Calculated properties

| Crystal | Symmetry | Functional | Result | lab value |
|---|---|---|---|---|
| SrCu2GeSe4 | Ama2 | hybrid DFT (HSE06) | computed min. direct gap 1.85 eV | - |
| sodium niobium selenide NaNbSe₂ | P6₃/mmc | hybrid DFT (HSE06) | computed bandgap energy 1.00 eV | - |
| cesium copper fluoride CsCuF₃ | I4/mcm | DFT (r2SCAN) | maximum atomic magnetic moment μ_max 0.76 Bohr magnetons; μ_0M_s 0.14 T | - |
| YScAs | I4/mmm | DFT-PBE | crystal density 5.15 g cm⁻³; atomization energy per atom 4.79 eV per atom; density of states at the Fermi energy 1.11 per eV per atom | - |
| K2V3O8 | P4bm | r2SCAN+U | computed min. direct gap 1.68 eV | optical gap = 0.5 eV (in the basal plane, ab-plane reflectance with Kramers-Kronig analysis) |
| LuCuTe2 | P3m1 | hybrid DFT (HSE06) | computed min. direct gap 2.12 eV | - |
| rutile-type RuO₂ | - | hybrid DFT (HSE06) | computed bandgap energy 0.61 eV | band gap = 0 eV (rutile, metallic, no gap) |
| defect pyrochlore TlTaO₃ | - | DFT (r2SCAN) | crystal density 9.50 g cm⁻³; atomization energy per atom 6.19 eV per atom | - |